Calculated properties

Compound & Space group & Case & Method & Remark & Cell volume per atom [Å³ per atom] & lab value \\
\hline
PuRh2Si2 & I4/mmm & ε_biax = +3% in the (100) plane & PBEsol & not the ground state & 16.5 & - \\
TaAs2 & C2/m & ε_biax = -2% in the (001) plane & r2SCAN & - & 17.6 & - \\
Xe & P63/mmc & - & r²SCAN+D3(BJ) & - & 61.2 & - \\
Pb4SrTe5 & R-3m & - & PET-OMat-S (machine-learned potential) & - & 36.1 & - \\
Y3Co7Ir2 & R-3m & - & HSE06 & doubtful & 16.4 & - \\
UIrAl & P-62m & - & N12 & - & 18.4 & - \\
V2Cu3Ni3 & Pmmm & - & PET-OMat-S (machine-learned potential) & doubtful: it relaxed to a cell whose proportions differ from the given one's by over 8% & 12.1 & - \\
Ru3Ge & P63/mmc & - & PBEsol & - & 13.6 & - \\
Cu9Hg2Ge & P4/mmm & - & r²SCAN+SOC & - & 13.2 & - \\
Sr3In2SnGe & Imm2 & - & PBEsol & - & 31.4 & - \\
ilmenite-type ZnSiO3 & - & ε_biax = +2% in the (10-10) plane & r2SCAN & - & 9.2 & unstrained ZnSiO3 (C2/c): volume = 11.05 Å³/atom (diffraction) \\
Mg2Pb2SSe3 & P3m1 & - & PBEsol & - & 30.6 & - \\
Zr3Ta4C7 & R3m & ε_biax = -1.5% in the (0001) plane & r2SCAN & - & 11.6 & - \\
C12H10Cl2HgN2O4 & P-1 & - & rVV10 & - & 11.1 & volume = 11.63 Å³/atom (298 K, diffraction) \\
GdCoPbSi2 & C2 & - & PET-OMat-S (machine-learned potential) & - & 19.4 & - \\
W2NiPt & I4/mmm & - & r2SCAN & - & 14.3 & - \\